Simulation summary

Formula & Symmetry & Case & Functional & Remark & Mean atomic volume [Å3/atom] & expt. \\
\hline
orthorhombic CaCu$_{2}$ & Imma, no. 74 & - & GGA-PBEsol & - & 17.7 & - \\
trigonal ordered Cd$_{0.25}$Zn$_{0.75}$S$_{0.75}$Te$_{0.25}$ & P3m1, no. 156 & uniaxially strained by +0.75% along [1$\bar{1}$00] & GGA-PBEsol & - & 22.7 & - \\
rhombohedral ordered Cd$_{0.6}$Hg$_{0.4}$Se & R3m, no. 160 & - & vdW-DF3-opt2 & - & 29.4 & - \\
monoclinic Se$_{2}$O & C2, no. 5 & - & rVV10 & doubtful: it relaxed to a cell whose proportions differ from the given one's by over 8% & 20.0 & - \\
tetragonal MgBePb$_{2}$P$_{4}$ & I$\bar{4}$, no. 82 & - & r²SCAN & - & 23.5 & - \\
TiRuAl4 & Cmmm & - & HISS+SOC & - & 18.0 & - \\
tetragonal BaMgSb & I4/mmm, no. 139 & - & HSE06 & - & 32.8 & - \\
cubic CaF$_{2}$ & - & - & AFQMC & - & 13.5 & volume 13.50 Å³/atom (100 K, diffraction) \\
tetragonal CuAl$_{3}$As$_{2}$S$_{2}$ & P$\bar{4}$m2, no. 115 & - & MACE-MPA-0 (machine-learned potential) & - & 21.1 & - \\
InAl6N7 & R3m & +0.5% uniaxial strain along [0001] & r²SCAN & - & 11.1 & - \\
GaAl2P3 & I-4m2 & - & r²SCAN & - & 20.4 & - \\
tetragonal HfNi$_{4}$ & I4/m, no. 87 & - & HISS & - & 12.2 & - \\
cubic Ba$_{2}$LaSbO$_{6}$ & Fm$\bar{3}$m, no. 225 & - & GGA-PBEsol & - & 16.0 & - \\
trigonal YPd$_{2}$As$_{2}$ & P$\bar{3}$m1, no. 164 & - & HISS+SOC & - & 19.4 & - \\
tetragonal Hf$_{3}$Rh$_{2}$Cu & P4/mmm, no. 123 & - & MS-PBEl & - & 16.9 & - \\
monoclinic ordered Rb$_{0.5}$K$_{0.5}$O & C2/c, no. 15 & - & LDA & - & 19.0 & - \\